First-principles data

crystal, space group, system, functional, bulk modulus [GPa], measured
K₄CaU₃O₁₂, Im3̄m, -, DFT-r2SCAN, 106, -
Co₃Al₃Cr₂O₁₂, R3̄, -, r2SCAN+U, 238, -
L12 TiZn₃, Pm3̄m, -, DFT-PBE, 100, -
VCoNi₂, I4/mmm, spin-restricted, DFT-r2SCAN, 250, -
C14 ZrMn2, P63/mmc, no spin, DFT-r2SCAN, 209, "ZrMn2 (P63/mmc): bulk modulus = 150 GPa (powder, high-pressure X-ray diffraction)"
LaNi₃B₂, P6/mmm, spin-restricted, DFT-r2SCAN, 180, -
U₅O₁₃, Pbam, -, r2SCAN+U, 177, -
Li₃CoCr₃O₈, R3̄m, -, r2SCAN+U, 123, -
YCo2Ru2B4, Pmmn, -, DFT-r2SCAN, 244, -
HgZrTeO₆, P4₂nm, -, r2SCAN+rVV10, 179, -
Bi₂Cd₂Zr₃S₁₁, P3̄m1, -, r2SCAN+rVV10, 39, -
quaternary Heusler VFeCoSi, -, -, DFT-r2SCAN, 242, -
RhCu₄Zn₂, R3̄m, -, DFT-r2SCAN, 163, -
CuTaS2, Pnma, -, DFT-r2SCAN, 110, -
K2LiInF6, Fm-3m, -, DFT-r2SCAN, 51, -
CrFeB₃, Cmcm, -, DFT-r2SCAN, 245, -
MnFeO₃(OH), Pc, -, r2SCAN+U, 192, -
K₅AuSb₂, R3̄m, -, r2SCAN+rVV10, 19, -
Y5Mg3, P4/mmm, -, DFT-PBE, 40, -
LiNbF₆ (lithium hexafluoroniobate), R3̄, -, DFT-r2SCAN, 12, -
CuBe4Al, F-43m, -, DFT-r2SCAN, 132, -
Zr₆CoTl₂, P6̄2m, -, DFT-r2SCAN, 106, -
Sr2AlTaO6, R-3, -, DFT-PBE, 168, -
NaHoF₄ (sodium holmium fluoride), P4/mmm, -, r2SCAN+rVV10, 83, -
KBr₂Cl, P2₁3, -, DFT-r2SCAN, 11, -
Na₃BS₃ (sodium orthothioborate), Cc, -, DFT-PBE, 15, -
LaZnIn, P6₃/mmc, -, DFT-r2SCAN, 59, -
CrO(OH) (chromium oxyhydroxide), R3m, -, r2SCAN+U, 125, "CrO(OH) (Pmn21): bulk modulus = 191 GPa (300 K, synchrotron X-ray diffraction to 6.2 GPa)"
Sc₃NiPd₂Al₃, P6̄2m, -, DFT-r2SCAN, 117, -
matlockite-type strontium fluoroiodide, -, -, DFT-r2SCAN, 17, -
Cr₂Ru₂C, P3̄m1, -, DFT-r2SCAN, 235, -
Li₆BeMoO₆F₂, Fm3̄m, -, DFT-r2SCAN, 140, -